Q: What does r2SCAN give for Pr₂O₂Te (I4/mmm, #139) (remark: doubtful: the cell isn't fully relaxed)?
A: The volume per atom is 21 Å³ per atom.
Measurements on it find a volume of 21.16 Å³/atom (diffraction).

Task: estimate the LDA result for Mg2PtSn (P4/mmm).
Answer: volume per atom 19 Å³ per atom